Crystal & Space group & Case & Theory & Remark & Result & expt. \\
\hline
LaLuO$_{3}$ & P2$_{1}$/m & - & GGA-PBE & doubtful & lattice parameter c 6.618 angstrom & - \\
Mn$_{2}$RhCo & Fm$\bar{3}$m & - & GGA-PBEsol & - & electronic density of states near the Fermi level (within about 0.2 eV) 0.709 states/eV per atom; average Fermi velocity 3.304 10⁵ m/s; spin polarization P close to the Fermi level 78.32 %; largest on-site spin moment 3.060 Bohr magnetons & - \\
β-quartz GeO$_{2}$ & - & - & GGA-PBE & - & lowest zone-center optical phonon frequency (negative if imaginary) -115.0 cm^-1 & - \\
β-MoGe$_{2}$ & - & biaxially strained by -0.5% in the (001) plane & PET-OMat-S (machine-learned potential) & - & lowest zone-center optical phonon frequency (negative if imaginary) 178.8 cm^-1 & - \\
Se & P3$_{1}$21 & - & PBE+D3(BJ) & - & calculated min. direct gap 0.530 eV & smallest direct gap 1.95 eV (at an unstated temperature) \\
MgLi$_{2}$SiS$_{4}$ & Pmn2$_{1}$ & - & PET-OMat-S (machine-learned potential) & - & G$_{Hill}$ 17.72 GPa; E$_{VRH}$ 46.50 GPa; polycrystalline Poisson's ratio ν (Hill average) 0.312; longitudinal wave velocity of the polycrystalline aggregate 5.736 km s⁻¹; polycrystalline shear wave velocity 2.998 km s⁻¹; θ$_{D}$ from elastic constants 365.0 K & - \\
LaSc$_{2}$LuO$_{6}$ & R32 & - & GGA-PBE & - & E$_{f}$ -3.48 eV per atom & - \\
La$_{5}$AlO$_{9}$ & P3m1 & - & PET-OMat-S (machine-learned potential) & - & cell volume per atom 15.5 Å³/atom & - \\
CdZnTe$_{2}$ & P3m1 & - & bond-order (force field) & - & cell volume per atom 30.7 Å³/atom & - \\
In$_{6}$AsSb$_{5}$ & P$\bar{4}$m2 & - & GGA-PBEsol & doubtful: it includes the strain energy of another functional's geometry & E$_{f}$ -0.08 eV per atom & - \\
In$_{2}$GaP$_{3}$ & Imm2 & - & PET-MAD-S 1.6 (machine-learned potential) & - & cell volume per atom 23.8 Å³/atom & - \\
NbCu & P$\bar{6}$m2 & - & GGA-PBEsol & - & electronic density of states near the Fermi level (within about 0.2 eV) 0.799 states/eV per atom; average Fermi velocity 5.005 10⁵ m/s & - \\